With r2SCAN, we obtain for Rh3Te2 (Cmcm) a cell volume per atom of 18.0 Å^3/atom. As measured, it has a volume of 17.70 Å³/atom (diffraction).